Calculated properties

compound & symmetry & method & remark & result & experiment \\
\hline
Pd5HgSe & P4/mmm & DFT-r2SCAN & - & lattice parameter along the a axis 4.041 angstrom; unit-cell edge length c 7.108 angstrom & a = 4.013, c = 7.039 Å (powder XRD) \\
*Mo(PF3)6 → *Mo(PF3)5 + *PF3 on the Si-terminated (110) facet of Mo3Si & - & optB88-vdW//rev-vdW-DF2 & the same calculation in rev-vdW-DF2 missed its lab check & forward activation barrier from the adsorbed reactant 1.25 eV; saddle-point energy with respect to the gaseous reactant 0.55 eV & - \\